Computed values

Calculations on Zn3AuPd2 (space group P4/mmm) (at 10 GPa) with hybrid DFT (HSE06) yield a density of electronic states g(E) within roughly 0.2 eV on either side of the Fermi level of 0.190 states/eV per atom.
Calculations on AlW (space group P4/mmm) with DFT (LDA) yield a density of electronic states g(E) within roughly 0.2 eV on either side of the Fermi level of 0.540 states/eV per atom and a mean magnitude of the group velocity on the Fermi surface of 7.825 10⁵ m/s.
With DFT (r2SCAN), we obtain for Zn3Ag2Pt (space group P4/mmm) a density of electronic states g(E) within roughly 0.2 eV on either side of the Fermi level of 0.254 states/eV per atom.
Calculations on RhPdCuAl (space group F-43m) (+3% biaxial strain in the (111) plane, other dimensions held) with r2SCAN+D3(BJ) yield a density of electronic states g(E) within roughly 0.2 eV on either side of the Fermi level of 0.262 states/eV per atom, a mean magnitude of the group velocity on the Fermi surface of 6.649 10⁵ m/s, a ΔE vs. the undeformed cell of 32.31 meV atom⁻¹ and a mean in-plane stress σ∥ (positive = tensile) of 12.25 GPa.
With M06-SX, we obtain for GaRuSr2 (space group R3m) (+0.75% (0001) biaxial strain) a density of electronic states g(E) within roughly 0.2 eV on either side of the Fermi level of 0.711 states/eV per atom.
Calculations on InCu2 (space group C2/c) (+1.2% (010) biaxial strain) with DFT (LDA) yield a density of electronic states g(E) within roughly 0.2 eV on either side of the Fermi level of 0.279 states/eV per atom.
With DFT (LDA), we obtain for Hf2AsP (space group R3m) a density of electronic states g(E) within roughly 0.2 eV on either side of the Fermi level of 0.144 states/eV per atom.
With AM05, we obtain for V2Sn2CGe3 (space group Pmm2) a density of electronic states g(E) within roughly 0.2 eV on either side of the Fermi level of 0.706 states/eV per atom and a maximum spin magnetic moment on a single atom of 0.002 μB.
Calculations on AlZn2Y3Mg3 (space group P-62m) with MS0 yield a density of electronic states g(E) within roughly 0.2 eV on either side of the Fermi level of 0.534 states/eV per atom.
Calculations on NiCoRuW (space group Pmmm) ((001) in-plane biaxial strain of +3%, no out-of-plane cell relaxation) with DFT (r2SCAN) yield a density of electronic states g(E) within roughly 0.2 eV on either side of the Fermi level of 0.688 states/eV per atom, a mean magnitude of the group velocity on the Fermi surface of 3.486 10⁵ m/s, a degree of spin polarisation around EF of 23.08 %, a maximum spin magnetic moment on a single atom of 1.492 μB, a ΔE vs. the undeformed cell of 40.02 meV atom⁻¹ and a mean in-plane stress σ∥ (positive = tensile) of 15.65 GPa.
With DFT (r2SCAN), we obtain for Ga2PdLaSi (space group Imm2) a density of electronic states g(E) within roughly 0.2 eV on either side of the Fermi level of 0.242 states/eV per atom, a Drude ħω_p (rms average over x, y and z) of 3.925 eV and a directionally averaged resistivity–mean free path product of 22.54 10⁻¹⁶ Ω m².
Calculations on Cu4Ti3 (space group I4/mmm) (+1% (001) biaxial strain) with DFT-PBEsol yield a density of electronic states g(E) within roughly 0.2 eV on either side of the Fermi level of 0.540 states/eV per atom, a degree of spin polarisation around EF of 4.01 %, a maximum spin magnetic moment on a single atom of 0.238 μB, a ΔE vs. the undeformed cell of 1.804 meV atom⁻¹ and a mean in-plane stress σ∥ (positive = tensile) of 2.204 GPa. In the lab, unstrained Cu4Ti3 (I4/mmm) shows an ordered moment of 0.17 μB (single crystal, for Ti, 5 K, single-crystal neutron diffraction).
Calculations on Ti2SiSn (space group I-4m2) (at the lattice parameters of Ti2AlSn) with DFT (LDA) yield a density of electronic states g(E) within roughly 0.2 eV on either side of the Fermi level of 0.801 states/eV per atom and a mean magnitude of the group velocity on the Fermi surface of 3.073 10⁵ m/s.
With AM05, we obtain for GaNiMo (space group P-62m) a density of electronic states g(E) within roughly 0.2 eV on either side of the Fermi level of 1.222 states/eV per atom.
Calculations on SnHfTe4 (space group C2/m) with rev-vdW-DF2 (remark: doubtful) yield a density of electronic states g(E) within roughly 0.2 eV on either side of the Fermi level of 0.518 states/eV per atom.
With vdW-DF-cx+SOC, we obtain for WHfS2Te2 (space group P3m1) a density of electronic states g(E) within roughly 0.2 eV on either side of the Fermi level of 0.391 states/eV per atom.